LDA+U gives BiFeO3 [R-3c] a largest local magnetic moment (spin contribution) of 4.187 μ_B. As measured, BiFeO3 (rhombohedrally distorted perovskite, R3c) has an ordered moment of 4.11 μB (single crystal, for Fe).

HSE12 gives InMoO4 [I41md] a largest local magnetic moment (spin contribution) of 0.604 μ_B.

AM05 gives Mn2O4Sn [Cmmm] a largest local magnetic moment (spin contribution) of 4.371 μ_B.

optB88-vdW+U gives MnTe [Cmc21] (+2.4% uniaxial strain along [100], other dimensions held) a largest local magnetic moment (spin contribution) of 4.546 μ_B, a ΔE vs. the undeformed cell of 2.944 meV per atom and a σ (uniaxial, tension positive) of 1.244 GPa. In experiments on MnTe (P63/mmc), the ordered moment is 4.62 μB (for Mn, at 2 K, by neutron diffraction, on a single crystal).

hybrid DFT (HSE06) gives Br6Cs2Pu [P-3m1] a largest local magnetic moment (spin contribution) of 4.360 μ_B.

hybrid DFT (HSE06) predicts that YBaCuFeO5 [P4mm] (-1% uniaxial strain along [001]) (remark: not the ground state) has a largest local magnetic moment (spin contribution) of 3.964 μ_B.

hybrid DFT (HSE06) predicts that BaCu3O4 [Cmmm] (biaxial ε∥ = +2%, (010) plane) (remark: doubtful) has a largest local magnetic moment (spin contribution) of 0.647 μ_B.

r²SCAN+SOC gives NaDyS2 [R-3m] (-2% biaxial strain in the (11-20) plane) a largest local magnetic moment (spin contribution) of 4.746 μ_B and a largest absolute orbital contribution to an atom's magnetic moment of 0.709 μ_B.

HISS gives Br6HfV [P-31m] a largest local magnetic moment (spin contribution) of 2.648 μ_B.

rMS-RPBEl gives Br6Pb2V [C2/m] (with the lattice vectors of VPb2I6) a largest local magnetic moment (spin contribution) of 2.691 μ_B.

LAK gives Ba2CrNbO6 [Fm-3m] (remark: not the ground state) a largest local magnetic moment (spin contribution) of 2.790 μ_B.

optB86b-vdW gives BaF6V [R-3m] a largest local magnetic moment (spin contribution) of 0.934 μ_B.

r²SCAN+rVV10 predicts that K2MnCl4Br2 [I4/mmm] (+2.4% biaxial strain in the (001) plane) has a largest local magnetic moment (spin contribution) of 3.130 μ_B.

DFT (r2SCAN) predicts that Ba3NiO4 [R-3c] has a largest local magnetic moment (spin contribution) of 1.373 μ_B.

hybrid DFT (HSE06) gives Bi2EuK3S6 [C2/m] a largest local magnetic moment (spin contribution) of 6.126 μ_B.

DFT (r2SCAN) gives CoO [P42/mmc] (with the lattice vectors of CrO) a largest local magnetic moment (spin contribution) of 2.592 μ_B. In experiments on unstrained CoO (Fm-3m), the ordered moment is 3.864 μB (for Co, 100 K, neutron powder diffraction).

vdW-DF-cx gives Cl5CrK2O [Cm] a largest local magnetic moment (spin contribution) of 1.083 μ_B.

DFT (PBEsol) gives Cl5F3Ni2 [Cm] (remark: not the ground state) a largest local magnetic moment (spin contribution) of 1.317 μ_B.

DFT (PBEsol) predicts that VCrIr3Ni3 [P-6m2] (remark: doubtful: two programs disagree under PBEsol) has a largest local magnetic moment (spin contribution) of 1.130 μ_B.

vdW-DF2 gives MnTe4Zn3 [P-42m] (biaxial ε∥ = -0.8%, (110) plane) a largest local magnetic moment (spin contribution) of 4.103 μ_B.

r²SCAN+rVV10 gives Cl2MnO2Sr2 [I4/mmm] (+1.6% strain along [001], no Poisson relaxation) a largest local magnetic moment (spin contribution) of 4.208 μ_B, a ΔE vs. the undeformed cell of 1.292 meV per atom and a σ (uniaxial, tension positive) of 1.348 GPa.

PBEsol+SOC predicts that Cl6MnNa2Sn [R3] (with the lattice vectors of Na2MnSnBr6) has a largest local magnetic moment (spin contribution) of 4.442 μ_B and a largest absolute orbital contribution to an atom's magnetic moment of 0.004 μ_B.

SCAN+rVV10 gives Ba2CoI6 [C2/m] a largest local magnetic moment (spin contribution) of 2.550 μ_B.

LC-ωPBE predicts that I6Pb2V [C2/m] (with the lattice vectors of VSn2I6) has a largest local magnetic moment (spin contribution) of 2.833 μ_B.